zirconium germanate (space group Cmmm) by HSE06 -> longest Ge–X distance (X = first-shell neighbor) 1.954 angstrom
orthorhombic-I HfO2 (space group Pbca) by r2SCAN -> E<sub>form</sub> -3.79 eV per atom; vs measured: HfO2 (monoclinic, P21/c): formation enthalpy -1144.7 kJ/mol (298 K)
BrCl<sub>5</sub>Cs<sub>2</sub>Ge (space group I4mm), under uniaxial strain of +0.8% in the [110] direction by PBEsol+D3 -> cell volume per atom 28.3 Å3/atom
GaHfMo (space group Imma) by PBEsol -> calculated energy band gap 0.00 eV
F<sub>6</sub>ScTl (space group R-3) by r2SCAN+rVV10 -> calculated min. direct gap 4.759 eV
AsPSiSr (space group I2<sub>1</sub>2<sub>1</sub>2<sub>1</sub>) by LDA (VWN) (remark: doubtful: it includes the strain energy of another functional's geometry) -> mixing enthalpy with respect to I-42d SrSiAs<sub>2</sub> and I-42d SrSiP<sub>2</sub> 5.700 meV/atom
Cd<sub>7</sub>Sn (space group Fm-3m) by HSE12 -> DOS within ~0.2 eV of E<sub>F</sub> 0.281 states/eV per atom
LaNb<sub>2</sub>Ru<sub>3</sub> (space group P4/mmm) by MS-B86bl (remark: doubtful: it includes the strain energy of another functional's geometry) -> E<sub>form</sub> -0.24 eV per atom
BiSc<sub>3</sub>SeTe<sub>5</sub> (space group Cm), under biaxial strain of +1% in the (100) plane by vdW-DF2 -> strain energy 1.370 meV/atom, ⟨σ<sub>∥</sub>⟩ (tension positive) 0.685 GPa
CoPtSi<sub>4</sub> (space group P4/mmm), under 12 GPa by PBEsol -> DOS within ~0.2 eV of E<sub>F</sub> 0.204 states/eV per atom, unscreened plasma energy averaged over polarisation directions 5.193 eV, ω<sub>p</sub> (basal plane) 5.362 eV, Drude plasma energy ħω_p along the c axis 4.836 eV, mean ρ<sub>0</sub> × λ over crystal directions 15.74 10⁻¹⁶ Ω m², (ρλ)_ab 15.32 10⁻¹⁶ Ω m²
MgNi2In (space group P63/mmc) by r2SCAN -> bulk resistivity at room temperature 11.7 uOhm cm
indium monosulfide (space group Fmm2) by DD-r2SCANH -> calculated min. direct gap 2.237 eV; vs measured: InS (orthorhombic, Pnnm): smallest direct gap 2.58 eV (single crystal, 10 K, optical absorption)